Formula; Space group; System; Method; Remark; Calculated band gap [eV]; lab value
ordered InP0.8As0.2; Imm2, No. 44; -; PBE; -; 0.19; -
Ge1 N8 Si2 Sn1 Zn4; P1, No. 1; -3% uniaxial strain along [100]; LDA; -; 2.20; -
Al1 In5 P6; Cm, No. 8; -; BLYP; -; 0.39; -
Mo5 Si6 Sr5; Cm, No. 8; -; HSE06; doubtful: the step to a band edge, which was taken from another method's bands, may not hold here; 0.00; -
silicon(IV) oxide; I4_1/amd, No. 141; -; HSE06@PBE; -; 7.96; SiO2 (phase not stated): band gap 9.0 eV (300 K)
Hf3 O9 Pb1 Sr2; P4/mmm, No. 123; -; r2SCAN; -; 3.48; -
zinc-blende InSb; F-43m; -; r2SCAN; doubtful: the gap is so narrow that the bands may be crossed or inverted; 0.02; band gap 0.18 eV (cubic, 300 K)
Al2 N1 P1; P-3m1, No. 164; -; WC; -; 0.00; -
Ru2 Ta1 Ti1; P4/mmm, No. 123; +3% biaxial strain in the (100) plane; PBE; -; 0.00; -
1T-HfS2; P-3m1; -1.5% biaxial strain in the (0001) plane; LDA; -; 0.50; HfS2 (P-3m1): band gap 2.06 eV (an indirect gap, at 20 K, by optical transmittance and thermoreflectance, on a single crystal)
Al2 O6 Si1 Sn1; R3, No. 146; -; LDA; -; 2.08; -
chalcopyrite cadmium silicon diarsenide; -; -; PBE+D3(BJ); -; 0.58; band gap 1.6 eV